[r2SCAN meta-GGA] PtZn2Al in P63/mmc, hexagonal: lattice constant a = 4.217 Å, lattice constant c = 8.021 Å, density = 9.484 g/cm³, mean distance to the nearest neighbour = 2.525 Å
[N12] FePdPt2 in P4/mmm, tetragonal, +1.5% [110] uniaxial strain: volume = 14.4 Å³ per atom
[DFT (PBEsol)] YPtAg in Cmcm, orthorhombic: bulk modulus = 118 GPa
[PET-MAD-S 1.6 (machine-learned potential)] Al5AgS8 in F-43m, cubic: volume = 18.5 Å³ per atom
[r2SCAN+D3(BJ)] RbAuS in Cmcm, orthorhombic: volume = 29.0 Å³ per atom; vs experiment: volume 29.63 Å³/atom (diffraction)
[HSE06 hybrid DFT] PbBe2ZnSe4 in Pm, monoclinic: calculated band gap = 0.94 eV
[r2SCAN meta-GGA] NiAs-type magnesium selenide, +1.5% (0001) biaxial strain, out-of-plane dimension fixed: mean distance to the nearest neighbour = 2.762 Å, shortest distance from Mg to its first shell of neighbours = 2.762 Å, longest distance from Mg to its first shell of neighbours = 2.762 Å
[HSE06 hybrid DFT] ScCo2BSi in I4mm, tetragonal: bulk modulus = 192 GPa
[rMS-RPBEl] FrRbKNaOBr2 in Imm2, orthorhombic (remark: doubtful): hole mass (harmonic mean over directions) = 3.160 m_e
[HSE06 hybrid DFT] Ca2Cu2Ge2C in C2/m, monoclinic: density of states within about 0.2 eV of the Fermi level = 0.369 states/eV per atom
[HSE06 hybrid DFT] barium hexafluorostannate (BaSnF6) in R-3m, rhombohedral (remark: doubtful: it includes the strain energy of another functional's geometry): formation energy = -3.21 eV per atom
[r2SCAN meta-GGA] AgCdInSe3 in Cm: volume = 28.4 Å³ per atom